Calculated properties

[GGA-PBEsol] hexagonal BaZnGe (#194): E_f = -0.5 eV per atom
[PET-OMat-S (machine-learned potential)] triclinic ZnSb (#2): E_f = 0.0 eV per atom; vs observed: ZnSb (Pbca): formation enthalpy -15 kJ/mol (298 K, thermochemical tables)
[HSE06+D3(BJ)] monoclinic ordered TiS1.5Se0.5 (#12): E_f = -1.5 eV per atom
[RPA@PBEsol] monoclinic CoSi (#12) (remark: doubtful: it includes the strain energy of another functional's geometry): E_f = -0.4 eV per atom; vs observed: CoSi (P213): formation enthalpy -100 kJ/mol (298 K)